| compound | symmetry | case | theory | remark | result | measured |
|---|---|---|---|---|---|---|
| LaYAl2O6 | I-42m, no. 121 | under uniaxial strain of -1.6% in the [100] direction | GGA-PBE | - | E_strain 2.632 meV/atom; uniaxial stress (tension positive) -4.731 GPa | - |
| ThCdSe3 | Cmcm, no. 63 | - | GGA-PBEsol | - | formation enthalpy -1.24 eV atom⁻¹ | - |
| As2S3 | - | sheet, -1% uniaxial strain in its plane, at right angles to a shortest lattice vector | GGA-PBEsol | - | lattice constant a 4.160 angstrom; lattice parameter b 11.28 angstrom; mean nearest-neighbour (NN) spacing 2.268 angstrom; separation of the outermost nuclei along the surface normal 2.672 angstrom; shortest S nearest-neighbour distance 2.259 angstrom; longest center-to-vertex distance in the S coordination polyhedron 2.305 angstrom | - |
| HfMoSi | Pnma, no. 62 | (001) biaxial strain, ε = +1.5% | GGA-PBEsol | - | longest center-to-vertex distance in the Si coordination polyhedron 2.869 angstrom; strain component in the direction normal to (001) -0.941 % | - |
| Ru5Cu2Al7 | P4/mmm | +2.4% biaxial strain in the (001) plane, other dimensions held | GGA-PBEsol | doubtful: the average over energy may be far from the value at the Fermi level itself, and can even change the other way | D(E) averaged from about 0.4 eV below to about 0.4 eV above EF 0.498 states/eV per atom | - |
| SnMoO5 | Pm, no. 6 | - | r²SCAN | doubtful: it includes the strain energy of another functional's geometry | formation enthalpy -1.83 eV atom⁻¹ | - |
| GeWO5 | Pmc2_1, no. 26 | - | PET-OMat-S (machine-learned potential) | without LO-TO splitting | highest-frequency Γ mode without LO–TO splitting 941 1/cm | - |
| Pd5Cu2 | C2/m, no. 12 | +3.6% shear deformation between [100] and [010] | GGA-PBEsol | - | D(E) averaged from about 0.2 eV below to about 0.2 eV above EF 1.248 states/eV per atom | - |
| MnGaTe2I | P2/m, no. 10 | - | r²SCAN | - | volume 31.6 Å^3/atom | - |
| B-Nb2O5 | - | under uniaxial strain of +1% in the [010] direction | GGA-PBE | - | volume 12.5 Å^3/atom | unstrained Nb2O5 (C2/c): volume = 11.91 Å³/atom (diffraction) |
| RbPb2I5 | I4/mcm | +0.75% biaxial strain in the (110) plane | PBE+D3(BJ) | - | E_strain 0.485 meV/atom; avg. in-plane stress (+ = tension) 0.264 GPa | - |
| NbSe2 | - | freestanding sheet, uniaxial Δa/a0 = +1%, with a the shortest lattice vector | WC | - | D(E) averaged from about 0.2 eV below to about 0.2 eV above EF 0.915 states/eV per atom; E_strain 0.805 meV/atom; 2D uniaxial stress σ (positive in tension) 0.775 N/m | - |
| K4ZnAs2 | R-3m, no. 166 | - | revPBE | - | volume 38.3 Å^3/atom | volume = 36.67 Å³/atom (293 K, diffraction) |
| In5Ga3O12 | P1, no. 1 | (001) biaxial strain, ε = +2% | GGA-PBE | - | me* 0.13 m_0 | - |
| Pt4SiGe3 | Pm | at 6 GPa | SevenNet-l3i5 (machine-learned potential) | - | volume 16.0 Å^3/atom | - |
| α-Sn | Fd-3m, no. 227 | - | SevenNet-0 (machine-learned potential) | - | estimated Vickers hardness (empirical correlation) 1.796 GPa; polycrystalline longitudinal sound velocity 3.127 km/s; S-wave velocity of the polycrystalline material 1.487 km/s; Debye temperature from elastic wave velocities 149.9 K | Debye temperature = 210 K (gray); Sn (I41/amd): longitudinal speed of sound = 3.3 km/s (isotropic), transverse speed of sound = 1.67 km/s (polycrystal, 295 K); Sn (body-centred tetragonal, I41/amd): Knoop hardness = 7 kgf/mm² |
| SnGeO4 | Pmn21 | +2% biaxial strain in the (010) plane, other dimensions held | GGA-PBE | doubtful: the gap is so narrow that the bands may be inverted | directionally averaged hole effective mass (harmonic mean) 1.968 m_0 | - |
| WP2 | I4/mmm | - | LDA | doubtful: it includes the strain energy of another functional's geometry | formation enthalpy -0.12 eV atom⁻¹ | - |
| MgZn3S4 | P3m1, no. 156 | (0001) biaxial strain, ε = +3% | GGA-PBEsol | - | volume 20.8 Å^3/atom | - |
| YAg2B2C | I4/mmm, no. 139 | - | PW91 | - | volume 14.0 Å^3/atom | - |
| BaSrTi2O6 | Cm, no. 8 | (001) biaxial strain, ε∥ = +2%, ε⊥ = 0 | HSE06 | - | calculated Eg 3.72 eV | BaSrTi2O6 (alloy, Pm-3m): band gap = 3.46 eV (film, optical absorption edge) |
| LiSrLaZr3O9 | P3m1 | - | GGA-PBE | - | me* 1.30 m_0 | - |
| InCrO3 | R3c, no. 161 | (10-10) biaxial strain, ε = +2% | HSE06 | - | highest spin moment of any atom 2.902 μ_B | unstrained InCrO3 (Pnma): ordered moment = 2.5 μB (for Cr, 1.5 K, neutron powder diffraction) |
| Al2B3N4P | Imm2 | - | GGA-PBE | - | lattice constant a 2.908 angstrom; lattice parameter b 2.915 angstrom; cell length c 21.00 angstrom; mass density 3.235 g/cc; mean nearest-neighbour (NN) spacing 1.760 angstrom | - |